DFT results

formula & space group & system & theory & remark & result & expt. \\
\hline
HfZrNb₂O₈ & Pm, monoclinic & uniaxial strain ∥ [001]: -1.5% & GGA-PBEsol & - & strain energy 1.425 meV per atom; uniaxial stress (tension positive) -2.531 GPa & - \\
NaCl-type tin arsenide & - & at 1 GPa & r2SCAN meta-GGA & - & cell volume per atom 23 Å³ per atom & - \\
GeSiO₄ & Cmmm, orthorhombic & -1% isotropic strain within the (001) plane & GW (G₀W₀@PBE) & - & calculated VBM–CBM gap 5.5 eV & - \\
SiWO₅ & Pm, monoclinic & +1% isotropic strain within the (001) plane & MACE-MPA-0 (machine-learned potential) & - & cell volume per atom 14 Å³ per atom & - \\
CaSr3O8 & R-3 & - & DFT-LDA & - & hole effective mass (harmonic mean over directions) 1.363 m0 & - \\
InAl₂GaSe₆ & - & free-standing 2D crystal, +2.4% equibiaxial in-plane strain & PBE+D3(BJ) & doubtful & ionization potential (IP) 6.0 eV & - \\
γ-Si3N4 & Fd-3m & -0.5% biaxial strain in the (001) plane & GFN1-xTB (tight binding) & - & cell volume per atom 9 Å³ per atom & unstrained Si3N4 (P63/m): volume 10.39 Å³/atom (200 K, diffraction) \\
CSi₇ & R3, rhombohedral & uniaxial strain ∥ [112̄0]: -1.5% & GGA-PBEsol & - & lattice parameter c 5.647 angstrom; crystal density 2.805 g cm⁻³; mean nearest-neighbor separation 2.073 angstrom; shortest Si nearest-neighbour distance 1.902 angstrom; maximum distance from Si to its first-shell neighbors 2.363 angstrom; mean transverse normal strain 0.352 % & - \\
Sr2HfZrO6 & I4/m & - & LAK & - & calculated VBM–CBM gap 4.6 eV & - \\
VPF & Cmmm & - & PW91 & not the ground state & density of electronic states g(E) within roughly 0.2 eV on either side of the Fermi level 0.668 states/eV per atom; spin polarisation in the vicinity of the Fermi level 55.86 %; maximum site-projected spin moment 2.155 μB & - \\
W₃MoN₄ & P3m1, trigonal & - & PET-OMat-S (machine-learned potential) & - & elastic stiffness coefficient c44 52.67 GPa & - \\
Li₆Hf₂O₇ & C2/c, monoclinic & - & HSE06@PBE & - & calculated VBM–CBM gap 5.9 eV & - \\
NbWMoS₆ & - & free-standing 2D crystal & GGA-PBE & - & E_vac − EF 5.8 eV & - \\
hafnium disulfide (HfS₂) & - & free-standing 2D crystal, +3% in-plane uniaxial strain perpendicular to the shortest lattice vector, other dimensions fixed & GGA-PBE & - & strain energy 8.394 meV per atom; uniaxial stress (tension positive) 2.292 N/m & - \\
Zn2Ga2C3 & R3m & - & GGA-PBE & - & density of electronic states g(E) within roughly 0.2 eV on either side of the Fermi level 0.478 states/eV per atom & - \\
TiCo₄Al₈ & I4/mmm, tetragonal & - & PW91 & - & formation energy -0.5 eV/atom & - \\
arsenic (As) & Cmce, orthorhombic & uniaxial strain ∥ [001]: +3% & r2SCAN meta-GGA & - & density of electronic states g(E) within roughly 0.2 eV on either side of the Fermi level 0.036 states/eV per atom & - \\
HfO2 & P42/nmc & -1.5% biaxial strain in the (001) plane & GGA-PBE & doubtful & hole effective mass (harmonic mean over directions) 1.231 m0 & - \\
Ga₂TeSe & - & free-standing 2D crystal & PET-OMat-S (machine-learned potential) & without LO-TO splitting & ω_max(Γ) 277 cm-1 & - \\
RuW₂NbO₈ & Cmmm, orthorhombic & uniaxial strain ∥ [001]: +1.5% & LAK & doubtful & density of electronic states g(E) within roughly 0.4 eV on either side of the Fermi level 0.322 states/eV per atom & - \\
zinc-blende SiGe & - & -1.6% isotropic strain within the (001) plane & HSE06@PBE & - & calculated lowest direct band-gap energy E_dir 2.648 eV & - \\
K₃InCl₆ & Fm3̄m, cubic & at 4.5 GPa & GGA-PBEsol & - & CBM effective mass 0.44 m0 & - \\
Ta₅Nb₃C₈ & R3̄m, rhombohedral & - & rev-vdW-DF2 & - & calculated VBM–CBM gap 0.0 eV & - \\
YGaP₂ & P4̄m2, tetragonal & - & HSE06@PBE & - & calculated lowest direct band-gap energy E_dir 1.357 eV & - \\
Na₆Li₂Fe₅O₁₀ & Cm, monoclinic & - & r2SCAN meta-GGA & - & maximum site-projected spin moment 3.600 μB & - \\
Hf3W3Al2C4 & P-3m1 & - & GGA-PBE & - & density of electronic states g(E) within roughly 0.4 eV on either side of the Fermi level 0.366 states/eV per atom & - \\
InB4N5 & R3m & - & MACE-MPA-0 (machine-learned potential) & doubtful: it relaxed to a cell whose proportions differ from the given one's by over 8%; without LO-TO splitting & ω_max(Γ) 1128 cm-1 & - \\
2H-copper gallium oxide & P6₃/mmc, hexagonal & - & r2SCAN+D3(BJ) & - & lowest optical-branch frequency at the BZ center (negative for an imaginary mode) 51.75 cm-1; relative permittivity εr (electronic contribution, averaged over directions) 5.491; zero-frequency electronic refractive index (directional average) 2.343 & - \\
Ba₂TiPbO₆ & P4/mmm, tetragonal & - & SevenNet-l3i5 (machine-learned potential) & - & cell volume per atom 15 Å³ per atom & - \\
MgZn₅O₆ & P3m1, trigonal & +2% isotropic strain within the (0001) plane & GGA-PBE & - & lattice parameter a 3.357 angstrom; lattice parameter c 15.51 angstrom; crystal density 4.906 g cm⁻³; mean nearest-neighbor separation 2.017 angstrom; shortest O nearest-neighbour distance 2.006 angstrom; maximum distance from O to its first-shell neighbors 2.027 angstrom & - \\
CdHgSe₂ & R3m, rhombohedral & - & GGA-PBEsol & - & crystal density 6.840 g cm⁻³; mean nearest-neighbor separation 2.644 angstrom; lattice parameter a 4.329 angstrom; lattice parameter c 21.14 angstrom; shortest interatomic distance involving Hg 2.654 angstrom & - \\
ZnCd₂Hg₃S₃Te₃ & Cm, monoclinic & +1% biaxial strain in (001), no Poisson relaxation & PET-OMat-S (machine-learned potential) & - & strain energy 1.733 meV per atom; mean biaxial stress (tension positive) 0.895 GPa & - \\